First-principles data

Within r2SCAN meta-GGA, a neutral copper vacancy in NbCu₂KS₄ (Ama2) (copper chemical potential at its upper limit) is found to have an E_f of 1.36 eV.
Within r2SCAN+rVV10, Zr₄YN₄ (I4/m) is found to have a volume of 13.9 Å³ per atom.
Within HSE06 hybrid DFT, SnKAs (P6₃mc) is found to have a calculated smallest direct gap of 0.92 eV.
Gd₃NCl₆ (P1̄) was studied in r2SCAN meta-GGA, where its formation energy per atom equals -2.50 eV/atom.
SnMnLi₂O₄ (I4̄m2) was studied in r2SCAN meta-GGA, where its volume equals 10.3 Å³ per atom.
Within r2SCAN+rVV10, PtBi₃O₇ (C222₁) is found to have a formation energy per atom of -1.12 eV/atom.
Within r2SCAN meta-GGA, Co₃Fe₁₃(101) (P4/mmm) is found to have a surface energy σ of 2.61 J/m^2.
DyCuOSe (P4/nmm) was studied in HSE06 hybrid DFT (remark: without spin-orbit coupling), where its valence band complexity factor Nv*K* from HSE06 equals 5.6, its smallest eigenvalue of the HSE06 hole effective mass tensor equals 0.53 m₀, its HSE06-calculated hole mass mh along the highest-mass direction equals 2.25 m₀, its HSE06 minimum direct VB1–VB2 splitting near the VBM equals 0.00 eV, its assured hole Fermi surface complexity factor (HSE06) equals 5.6 and its assured HSE06 hole DOS effective mass equals 2.23 m₀.
Within r2SCAN+rVV10, BeCdSe₂ (Pna2₁) is found to have a modulus of elasticity in shear of 29 GPa and a Young's modulus of 75 GPa.
Ga₂BaAs₂ (P2/m) was studied in r2SCAN+rVV10, where its average surface energy γ_avg of the Wulff particle equals 0.56 J/m^2, its fraction of the Wulff shape covered by the predominant {hkl} family equals 65 %, its flatness of the crystal's equilibrium form equals 1.13, its degree of elongation of the equilibrium particle shape equals 1.11, its Wulff shape sphericity Ψ equals 0.818 and its formation energy of a 5 nm nanoparticle equals -0.658 eV/atom.
PtMg₂ (I4/mcm) was studied in r2SCAN meta-GGA, where its formation energy per atom equals -0.74 eV/atom. In experiments on it, the formation enthalpy is -195.6 kJ/mol, or -0.6758 eV/atom (powder, 298 K, solution calorimetry in tin).
Within the study of a defect (r2SCAN+rVV10, against HSE06's band edges), phosphorus on the sulfur site in HgAg₂GeTe₂S₂ (C2) is found to have a defect formation energy for a midgap Fermi level, minimized over the allowed atomic chemical potentials of 0.64 eV.
Within r2SCAN meta-GGA, Mg₃CaGeN₄ (Cm) is found to have a modulus of elasticity in shear of 69 GPa and a Young's modulus of 174 GPa.
Within r2SCAN meta-GGA, BaMg₆O₁₇P₄(112̄0) (R3̄m) (remark: perhaps lowered by a distortion) is found to have a surface energy σ of 0.68 J/m^2.
Pt₂La₃Si₃(010) (Cmcm) was studied in r2SCAN meta-GGA, where its workfunction equals 3.04 eV.
In₆Ni₄Dy (P6̄m2) was studied in r2SCAN meta-GGA, where its formation energy per atom equals -0.23 eV/atom.
Ir₃Co₂(0001) (R3̄m) was studied in r2SCAN meta-GGA, where its E_ads(H) from r2SCAN equals -0.349 eV.
ordered ZnSe₀.₈S₀.₂ (R3m) was studied in r2SCAN+rVV10, where its formation energy per atom equals -0.85 eV/atom.
A neutral Te vacancy in Ba2SiTe4 (P21/m) was studied in HSE06+D3, where its neutral vacancy formation energy E_f for the highest-electronegativity element equals 1.83 eV and its change in net spin moment caused by a single vacancy equals 0.00 Bohr magnetons.
Within r2SCAN meta-GGA, Zr₂O(102) (Pbcn) is found to have a surface energy σ of 1.76 J/m^2.
Within r2SCAN+rVV10, AlMoB MAB phase is found to have a bulk elastic modulus of 228 GPa. As measured, it has a bulk modulus of 232.9 GPa (layered orthorhombic AlMoB, ceramic, 300 K, resonant ultrasound spectroscopy).
Within r2SCAN+rVV10, LiGeSbTe₃ (Cm) is found to have a crystallographic density Dx of 5.78 g/cm³, an E_hull (compound itself excluded from the hull) of 30 meV atom⁻¹ and a cohesive energy of 2.99 eV/atom.
Within r2SCAN meta-GGA, Ga₆Ca₅O₁₄(110) (Cmc2₁) is found to have an ionization energy of 6.00 eV.
Within r2SCAN+rVV10, rocksalt ZrN (Fm3̄m) is found to have a formation energy per atom of -2.02 eV/atom. In experiments on it, the formation enthalpy is -87 kcal/mol, or -1.89 eV/atom (298 K).